InSb, (100) film, about 12 Å thick, with As for the outermost Sb by GGA-PBE -> work function φ 4.36 eV
Ga2Al3As4Sb in R3m, No. 160 by GGA-PBEsol -> incompressibility 66 GPa
Ga3AsSb2(010) slab in Imm2, No. 44, 6.4 Å film by PBEsol+D3(BJ) (remark: doubtful: it includes the strain energy of another functional's geometry) -> specific surface energy 0.87 J/m²
rutile TiO2 in P42/mnm, neutral H interstitial, 24-atom cell by LDA -> calculated largest spacing between adjacent energy levels near the Fermi level 2.056 eV, calculated highest occupied to lowest unoccupied eigenvalue gap 0.000 eV; vs experiment: undoped TiO2 (rutile, P42/mnm): band gap = 3.0 eV (bulk)
ordered Mg0.2Zn0.8O in Cm, No. 8, neutral v(O) (site 2 of 5), 30-atom cell by HSE06@PBE -> calculated largest spacing between adjacent energy levels near the Fermi level 3.053 eV, calculated highest occupied to lowest unoccupied eigenvalue gap 3.053 eV; vs experiment: Mg0.2Zn0.8O (wurtzite, P63mc): band gap = 3.58 eV (film, 300 K, UV-Vis transmittance and reflectance)
SnO2 in P42/nmc, (100) surface, 14.4 Å film by LDA -> calculated band-gap energy 0.22 eV; vs experiment: SnO2 (P42/mnm): band gap = 3.6 eV (n-type)
ordered Ge0.5Si0.5O2(100) slab in P-42_1m, No. 113, 8.6 Å film by PBE+D3 -> VBM depth below vacuum 8.38 eV
CoCuSi4 in R-3m, No. 166, Fe(Co), 1 in 4 by GGA-PBEsol -> length of lattice vector a 3.848 Å, cell parameter along the c axis 18.84 Å, average bond length at the dopant site (8 nearest neighbors) 2.301 Å, lattice volume change on a per-atom basis -0.213 %
WS2 in P6_3/mmc, No. 194 by SCAN -> calculated minimum vertical band gap 1.877 eV; vs experiment: smallest direct gap = 1.97 eV (roughly, as the A exciton's energy, at an unstated temperature, by spectroscopic ellipsometry, on exfoliated multilayer flakes)
gamma TiAl(110) slab, 6.0 Å film by GGA-PBE -> specific surface energy 1.70 J/m²
zinc-blende GaAs by GGA-PBE -> volume 24.0 Å^3/atom; vs experiment: volume = 22.59 Å³/atom (diffraction)
Ge in P43212, (001) surface, 3.6 Å film, hydrogen-capped by PET-OMat-S (machine-learned potential) -> γ (relative to bulk and molecular H2) 0.236 J/m²
PtCdPb in P4/nmm, (100) surface, 14.2 Å film by SevenNet-l3i5 (machine-learned potential) -> specific surface energy 0.46 J/m²
ordered Si0.25Ge0.75 in P-4m2, No. 115 by GFN1-xTB (tight binding) -> incompressibility 73 GPa
InS in P63/mmc, sheet, 2 layers by PBE+D3(BJ) -> average nearest-neighbour interatomic distance 2.529 Å, thickness between the outermost atoms 13.29 Å, average layer-to-layer distance 8.106 Å
Nb in Im-3m, (001) surface, 19.6 Å film by MS2 -> density of states within about 0.2 eV of the Fermi energy 1.254 states/eV per atom
Rb3Bi(0001) slab in P6_3/mmc, No. 194, 5.8 Å film by revPBE+D3(BJ) (remark: doubtful: it includes the strain energy of another functional's geometry) -> specific surface energy 0.24 J/m²
In6P5As in R3, No. 146 by GFN1-xTB (tight binding) -> volume 26.9 Å^3/atom
Hf3TeSe2S3, sheet by GGA-PBE -> conduction band minimum below the vacuum level 5.00 eV
CsMoFeP2 in I-4m2, No. 119 by PET-OMat-S (machine-learned potential) -> volume 23.1 Å^3/atom
TaNbAsP(010) slab in Pc, No. 7, 9.6 Å film by r²SCAN -> conduction band minimum below the vacuum level 4.13 eV
LaScCo2Te2 in P-4m2 by GGA-PBE -> volume 21.2 Å^3/atom
In2Ga(001) slab in I4/mmm, No. 139, 6.3 Å film by GGA-PBEsol -> density of states within about 0.2 eV of the Fermi energy 0.575 states/eV per atom
SbTe2 in P-3m1, Si substituting for Sb, 1 in 9 by GGA-PBEsol -> density of states within about 0.4 eV of the Fermi energy 0.615 states/eV per atom
ordered Cd0.4Zn0.6S in Cm, No. 8, neutral Zn(i), 30-atom cell by HSE06@PBE -> calculated largest spacing between adjacent energy levels near the Fermi level 1.324 eV, calculated highest occupied to lowest unoccupied eigenvalue gap 1.324 eV
ordered Ta0.5Nb0.5N in Pmm2, No. 25, C(N) (site 2 of 4), 1 in 12 by GGA-PBEsol (remark: doubtful) -> density of states within about 0.4 eV of the Fermi energy 0.193 states/eV per atom
BiVSe4 in P-6m2, Sn substituting for Bi, 1 in 4 by PBE+D3(BJ) -> density of states within about 0.4 eV of the Fermi energy 0.594 states/eV per atom, spin polarization ratio near the Fermi energy -6.26 %, cell spin magnetic moment 3.87 μB, max. atomic spin moment m_s 0.997 μB
GaAl5PAs5 in Pm, No. 6, neutral F(i), 24-atom cell, from the pure elements by PET-MAD-S 1.6 (machine-learned potential) -> formation energy -2.65 eV
HfZr2N3(10-10) slab in P-3m1, No. 164, 8.3 Å film by LDA -> average nearest-neighbour interatomic distance 2.128 Å, geometric slab thickness excluding atomic radii 7.006 Å, shortest nearest-neighbor distance 2.009 Å
HfSnSe4 in P-3m1, Cl substituting for Se (next to 3 Hf), 1 in 16 by TPSS (remark: doubtful) -> cell spin magnetic moment 0.333 μB, max. atomic spin moment m_s 0.056 μB
Cu2InAlO4(010) slab in C2/m, No. 12, 6.1 Å film by vdW-DF-C09 (remark: doubtful: it includes the strain energy of another functional's geometry) -> specific surface energy 1.26 J/m²
MoSTe, sheet by r²SCAN -> length of lattice vector a 3.367 Å, average nearest-neighbour interatomic distance 2.526 Å, thickness between the outermost atoms 3.351 Å, mean nearest-neighbour (NN) distance of sulfur for a coordination number of 3 2.434 Å